Simulation summary

According to PBE, Hf$_{4}$ZrO$_{10}$ (C2/m) has a calculated electronic band gap of 3.7 eV.

At the PBE level, Zr$_{2}$Co$_{2}$PSb (R3m) (at 4.5 GPa) shows a unit cell dimension a of 4.130 Å, a unit-cell parameter c of 20.36 Å, a crystal density of 7.502 g/cc, a nearest-neighbor distance averaged over all atoms of 2.443 Å, a shortest Sb–neighbor distance in the first coordination shell of 2.568 Å and a d$_{max}$ from Sb to its first coordination shell of 2.602 Å.

According to PBE+U, Ag$_{2}$MnTiF$_{8}$ (I-4) has a unit cell dimension a of 5.563 Å and a unit-cell parameter c of 10.92 Å.

According to LDA, stishovite (SiO2) (P42/mnm) has a G$_{H}$ of 219.9 GPa, a modulus of elasticity (Hill average) of 534.4 GPa, a second-order elastic constant C$_{11}$ of 450.7 GPa, a second-order elastic constant C$_{12}$ of 225.9 GPa and a second-order elastic constant C$_{13}$ of 192.1 GPa. As measured, it has a shear modulus of 220 GPa (stishovite), a Young's modulus of 531 GPa (ultrasonic sound velocities), a C11 of 453 GPa (stishovite (rutile structure), 298 K), a C12 of 211 GPa (stishovite (rutile structure), 298 K) and a C13 of 203 GPa (stishovite (rutile structure), 298 K).

At the PET-OMat-S (machine-learned potential) level, Li3Bi (P63/mmc) (-2.4% uniaxial strain along [0001], other dimensions held) shows a strain energy E$_{s}$ of 2.691 meV/atom and a uniaxial stress σ (positive in tension) of -1.764 GPa.

At the SCAN level, Ti$_{4}$CoAlN$_{2}$ (P-6m2) (+1.5% uniaxial strain along [0001]) shows an average DOS within approximately ±0.2 eV of the Fermi level of 0.758 states/eV per atom.

At the PET-OMat-S (machine-learned potential) level, AuCuI2 (P3m1) shows a lowest optical phonon frequency at Γ (imaginary shown as negative) of 21.84 cm-1.

At the PBE level, In$_{2}$GaAlAs$_{4}$ (P3m1) shows a second-order elastic constant C$_{44}$ of 24.96 GPa.

According to PBE, HfZrGe$_{2}$O$_{8}$ (Pmmm) (+2% biaxial strain in the (001) plane, other dimensions held) has a hole eff. mass (directional harmonic avg.) of 2.139 m_e, a strain energy E$_{s}$ of 14.73 meV/atom and a ⟨σ$_{∥}$⟩ (tension positive) of 9.717 GPa.

According to PBEsol, In$_{3}$GaAl$_{2}$N$_{6}$ (Cm) (+2.4% biaxial strain in the (001) plane) has a hole eff. mass (directional harmonic avg.) of 0.356 m_e, a strain energy E$_{s}$ of 11.82 meV/atom and a ⟨σ$_{∥}$⟩ (tension positive) of 6.022 GPa.

At the PBEsol level, GeS2 (P42/mnm) shows a calculated electronic band gap of 0.0 eV. Experiment gives GeS2 (amorphous) an optical gap of 3.15 eV.

At the PET-OMAD-S (machine-learned potential) level, NaSbF6 (Fm-3m) shows a K$_{0}$ of 20 GPa.

According to PBEsol, YSc$_{3}$GaN$_{5}$ (I4mm) (on the lattice of YSc3InN5) (remark: doubtful: the gap is so narrow that the bands may be inverted) has a hole eff. mass (directional harmonic avg.) of 0.387 m_e.

At the PBEsol level, BaCaZr$_{2}$O$_{6}$ (Pm) shows an electron effective mass m* of 0.57 m_e.

At the LDA level, WMoSe2Te2 (P21/m) (+2.25% uniaxial strain along [100], other dimensions held) shows a calculated electronic band gap of 0.0 eV.

According to PBE0, hexagonal cadmium telluride (started as Cmc21) has a calculated electronic band gap of 2.1 eV. In the lab, CdTe (wurtzite, P63mc) shows a band gap of 1.53 eV (nanostructure, micro-photoluminescence).

At the PBEsol level, gamma-copper(I) bromide (remark: doubtful) shows a second-order elastic constant C$_{11}$ of 63.89 GPa, a second-order elastic constant C$_{12}$ of 50.17 GPa, a Poisson's ratio (Voigt–Reuss–Hill average) of 0.393 and a longitudinal sound velocity v$_{l}$ (polycrystalline) of 3.622 km/s. Experiment gives it a C11 of 43.5 GPa, a C12 of 34.9 GPa and a longitudinal speed of sound of 3.33 km/s (single crystal, low temperature, resonant Brillouin scattering).

At the r2SCAN level, L12 Cu$_{3}$Al shows an average DOS within approximately ±0.2 eV of the Fermi level of 0.290 states/eV per atom, a ⟨v$_{F}$⟩ of 10.75 10⁵ m/s and an energy relative to the Pmmm phase of -32.31 meV/atom.

According to WC, NiAs-type CrTe (P63/mmc) has an average DOS within approximately ±0.2 eV of the Fermi level of 0.493 states/eV per atom, a ⟨v$_{F}$⟩ of 3.709 10⁵ m/s, a degree of spin polarisation around E$_{F}$ of 57.35 % and a largest local spin magnetic moment μ$_{spin}$ of 3.772 μB. When it is measured, the ordered moment is 2.45 μB (NiAs type, for Cr).

According to PBEsol, CoNiCuIn (F-43m) has a formation energy of 0.2 eV per atom.

At the GW (G₀W₀@PBE) level, YSc$_{2}$InN$_{4}$ (P4mm) (at 7.5 GPa) shows a calculated lowest direct bandgap of 1.124 eV.

At the r2SCAN level, MgZnO$_{2}$ (P3m1) (at 2.5 GPa) shows a calculated lowest direct bandgap of 2.376 eV. In experiments on MgZnO2 (alloy, P63mc), the band gap is 4.5 eV (film).

According to PBEsol, GeSi2N4 (P21/m) has a mean atomic volume of 11 Å³/atom.

At the GLLB-SC level, theta-Al2O3 (C2/m) (+3% biaxial strain in the (001) plane) shows a calculated electronic band gap of 7.6 eV. When unstrained Al2O3 (θ, C2/m) is measured, the band gap is 7.4 eV.